Simulation summary

At the PET-OMat-S (machine-learned potential) level, Au substituting for Pt (11-fold site) in Pt2Ge [P31m] (1 in 18) shows an energy of substitution of 0.43 eV.
According to HSE, YInO3 [P63cm] has a theoretical largest eigenvalue gap in the neighborhood of the Fermi level of 3.567 eV and a theoretical energy of the lowest unoccupied state relative to the highest occupied state of 3.567 eV. Experiment gives it a band gap of 3.8 eV (powder, diffuse reflectance edge).
According to MACE-MPA-0+D3(BJ) (machine-learned potential), InGaSTe [P-3m1] has an atomic volume of 27.6 Å³/atom.
According to vdW-DF-C09, a (110)-oriented surface of Nb₃IrPt₂ [P4/mmm] (7.9-Å-thick slab) has a DOS near EF (about ±0.2 eV) of 1.065 states/eV per atom.
According to r²SCAN, ordered AgZnAl₀.₅Ga₀.₅Se₃ [P1] has an atomic volume of 24.1 Å³/atom.
At the GGA-PBEsol level, a (110)-oriented surface of CoPt₅Ni₄ [P4/mmm] (7.6-Å-thick slab) shows a theoretical band gap of 0.00 eV.
According to r²SCAN, P substituting for Sb (next to 1 Al and 3 In) in InAlAsSb [Pm] (1 in 6) has a length of lattice vector a of 7.439 angstrom, a unit-cell edge length b of 4.301 angstrom, a lattice parameter c of 10.51 angstrom, a mean distance between the dopant and its 4 nearest neighbours of 2.534 angstrom and a ΔV/V (per-atom volumes) of -2.705 %.
At the r²SCAN+SOC level, substitutional Ga on the Al site in Pd₃Al [P4/mbm] (1 out of 8) shows a DOS near EF (about ±0.4 eV) of 0.545 states/eV per atom.
At the GGA-PBEsol level, AgInHfS₃ [Cmcm] shows a transverse elastic wave velocity in the polycrystal of 2.023 km s⁻¹ and a Debye temperature ΘD from the average sound velocity of 238.8 K.
According to r²SCAN, a neutral Sb vacancy defect (site 1 of 2) in Sr₈Sb₅S [I4̄] (relative to the pure elements, supercell of 28 atoms) has an energy of formation of 1.55 eV.
According to MACE-MPA-0 (machine-learned potential), Tl3PO4 [P63] has a formation energy of -1.68 eV atom⁻¹.
According to PBEsol+DMFT, substitutional Zn on the Mn site in MgMnPt₂ [P4/mmm] (1 out of 8) (remark: not the ground state) has a maximum dynamically screened moment of a d shell in the paramagnetic state of 3.923 μB and a largest instantaneous d-shell moment m_inst of 4.020 μB.
According to r²SCAN, a neutral Zn vacancy defect in ZnGa₂S₂Te₂ [P1] (35-atom supercell) has a mean outward relaxation of the nearest neighbours around the defect of -0.149 angstrom and a largest host-atom relaxation distance of 0.917 angstrom.
According to GGA-PBEsol, a (110)-oriented surface of ordered Mg₀.₅Zn₂.₅Hf₂ [P4/mmm] (4.6-Å-thick slab) has a DOS near EF (about ±0.2 eV) of 1.074 states/eV per atom.
According to GGA-PBEsol, a (110)-oriented surface of HfPdZn₂ [F4̄3m] (8.9-Å-thick slab) has a DOS near EF (about ±0.2 eV) of 0.651 states/eV per atom.
According to HSE, MgY4AuZn2 [R-3m] has a DOS near EF (about ±0.4 eV) of 0.562 states/eV per atom.
According to r²SCAN+D3(BJ), Bi₂SSeTe [P2₁/m] has a CBM effective mass of 0.16 m0.
At the r²SCAN level, ordered TiNb₀.₅Ta₀.₅Co₂Si₂ [Pmm2] shows a DOS near EF (about ±0.4 eV) of 0.795 states/eV per atom.
At the GGA-PBEsol level, Pb substituting for Ga (next to 3 N) in Ga3Al3N2P4 [Pm] (1 in 6) shows an energy of substitution of 1.91 eV.
According to HSE, substitutional Cl on the S site (site 1 of 2) in Ag₂CdSnS₃Se [Cm] (dopant: Cl, 8.33%) (remark: doubtful) has a theoretical largest eigenvalue gap in the neighborhood of the Fermi level of 0.646 eV.
At the GGA-PBEsol level, Zr₄Ti₂NbBi [Amm2] shows an atomic volume of 20.4 Å³/atom.
According to r²SCAN+rVV10, a neutral Cu vacancy (10-fold site) in Ca2LaCu4Ga2 [C2/m] (27-atom cell, from the pure elements) has an energy of formation of 0.55 eV.
According to r²SCAN+rVV10, a (112̄0)-oriented surface of ZnInAsTe [R3m] (6.4-Å-thick slab) has an E_surf of 0.60 J/m².
According to r²SCAN+SOC, a (100)-oriented surface of Pd₇BiTe₂ [I4/mmm] (8.7-Å-thick slab) has a work function of 4.57 eV.
At the HISS level, V₇Ru₅ [Cmmm] shows a theoretical band gap of 0.00 eV.
At the r²SCAN level, γ′-TiNi₃ shows a length of lattice vector a of 3.574 angstrom, a crystal density of 8.146 g cm⁻³, an average distance from each atom to its closest neighbor of 2.527 angstrom and a mean Ni–neighbor distance (12 nearest neighbors) of 2.527 angstrom.
At the r²SCAN level, substitutional Br on the S site (3-fold site) in Hf₅S₈ [R3̄m] (1 out of 16) shows an energy of substitution of 0.78 eV.
According to GGA-PBEsol, a neutral Mg vacancy defect in CaMg₂S₃ [Immm] (30-atom supercell) (remark: doubtful) has a net spin magnetisation per cell of 0.442 μB and a maximum local spin moment of 0.067 μB.
According to r²SCAN, ordered Mg₁.₅Cd₀.₅Ge [Pn3̄m] has a ΔH_mix relative to Mg₂Ge (Fm3̄m) and Cd₂Ge (Fm3̄m) of -3.027 meV atom⁻¹.
According to MACE-MPA-0 (machine-learned potential), a neutral Se-on-Te antisite in Cd2SeTe [P-4m2] (32-atom cell, from the pure elements) has an energy of formation of -0.31 eV.
At the HSE level, a (010)-oriented surface of Cu₂GeS₃ [Fdd2] (5.6-Å-thick slab) shows a theoretical band gap of 0.70 eV. Experiment gives bulk Cu2GeS3 (Cc) a band gap of 1.59 eV (exciton photoluminescence).
At the GGA-PBEsol level, a (100)-oriented surface of K₂SnBr₄ [C2/m] (18.6-Å-thick slab) shows an ionization potential (IP) of 4.96 eV.